r2SCAN+rVV10 run on hexagonal Al1 Ba1 Si1 (P6̄m2) finished: net spin moment = 0.00 μB per atom
HSE run on orthorhombic strontium uranate finished: calculated direct gap Eg^dir = 4.03 eV
PBE+U run on Pd(100)|MgO|NiO|MgO at +1.7% strain finished: E_vac − EF = 3.38 eV, E_ord = 91.6 meV, film stress = -14.5 N/m, separation work = 0.737 J/m²
r²SCAN run on WS2: monolayer WS2 with 1 S and 3 H added, structure f57de7 finished: E − E_start = -2.05 eV
vdW-DF3-opt2 run on alpha-germanium telluride (R3m) finished: volume per atom = 27.4 Å³ per atom; vs lab value: GeTe (Fm-3m): volume = 26.81 Å³/atom (diffraction)
r²SCAN run on tetragonal Ca1 Pt1 Si3 (I4mm) finished: ΔHf = -0.68 eV per atom
r²SCAN run on orthorhombic In2 Tm1 (Cmmm) finished: density ρ = 9.04 g/cm³, formation energy ΔEcp relative to the most competing phases = -5 meV/atom, D(EF) = 0.45 per eV per atom
r²SCAN run on EuFe2P2 (I4/mmm) finished: magnetization = 0.00 T, magnitude of the spin polarisation of the Fermi-level density of states = 0.0 %, lowest energy among non-FM spin configurations, referenced to FM = -57 meV per magnetic atom; vs lab value: saturation moment per atom = 1.34 μB (ThCr2Si2-type, powder, 2 K, magnetization vs field)
r²SCAN run on (001) orthorhombic Ir2 La1 Pa1 surface (Pmmn) finished: E_vac − EF = 2.29 eV
r2SCAN+rVV10, against HSE06's band edges run on orthorhombic Ag2 I3 Li1 (Imm2), hydrogen in an interstitial position finished: defect donor level below the conduction band edge = 2.29 eV, acceptor level of interstitial hydrogen above the valence-band maximum = 1.47 eV, ionisation energy of the defect's deepest level with respect to the closer band edge = 1.47 eV
r²SCAN run on cubic ordered Sr₀.₅Ca₀.₅Al₂ (F4̄3m) finished: density ρ = 2.92 g/cm³, formation energy ΔEcp relative to the most competing phases = 18 meV/atom, cohesion energy = 3.35 eV per atom, D(EF) = 0.44 per eV per atom
r2SCAN+rVV10 run on (311) cubic Mo1 Sn1 Ta2 surface (Fm3̄m) finished: E_vac − EF = 4.47 eV